## polar orthorhombic (Pca21) HfO2 with Si on 6.25% of the cation sites, (111) epitaxial film, -2% biaxial strain, alloy modeled by one Hf30Si2O64 SQS
r2SCAN+rVV10 results
remark: not checked against measurements
a-axis lattice parameter: 5.241 Å
lattice parameter b: 4.948 Å
c: 4.985 Å

## hexagonal Bi5La3Ti [#193]
r2SCAN meta-GGA results
remark: without dispersion, so weakly bound layers or chains may lie too far apart
a-axis length: 9.799 Å
lattice constant c: 6.518 Å
expt.: a = 9.699, c = 6.464 Å (293 K, X-ray powder diffraction)